a hybrid's calculation of manganese's light (HSE06 ΔSCF on r²SCAN+U's structure, scaled to measurement) run on Mg(BF4)2 (space group R-3) finished: Mn²⁺ emission energy = 2.32 eV
DFT-PBEsol run on Ag/ZnS(3 ML)/GaP(110) finished: log₁₀(midgap DOS) = 12.86 per eV and cm², work of separation = 1.25 J/m2
RPBE run on Sc3NiC4 (space group Immm), (1 1 2)-oriented surface (remark: on (112), nearest to C and Ni) finished: activation barrier E_a for dissociating gaseous N2 on the surface, calculated with the RPBE functional = 1.25 eV
DFT-r2SCAN run on BaPd2Ge2 (space group I4/mmm) finished: calculated density = 7.38 g cm⁻³, cohesive energy = 4.29 eV/atom, electronic DOS g(E_F) = 0.547 per eV per atom
r²SCAN+rVV10 run on TlSnCl3 (space group Pnma) finished: theoretical band-gap energy = 1.77 eV
DFT-r2SCAN run on Ba5Ta2O10 (space group C2/m) finished: heat of formation = -3.07 eV/atom
DFT-r2SCAN run on CsLiWO4 (space group I-4) finished: heat of formation = -2.43 eV/atom
DFT-PBEsol run on LiInMo2O8 (space group C2/c) finished: V/N = 11.4 Å³/atom; vs lab value: volume = 11.33 Å³/atom (diffraction)
golden rule with model ε(q) on k·p from HSE with spin-orbit coupling, exact exchange interpolated by composition run on GaSb system at a strain level of +1.3 percent finished: log₁₀ C_n (direct Auger) = -29.13 cm⁶/s
DFT-PBE run on WAl (space group P4/nmm) finished: V/N = 15.6 Å³/atom
r²SCAN+rVV10 run on CsZn2AlS4 (space group Ima2), (1 0 0)-oriented surface finished: specific surface energy = 0.28 J/m2
DFT-r2SCAN run on Ca2Ru2Al (space group Immm) finished: heat of formation = -0.20 eV/atom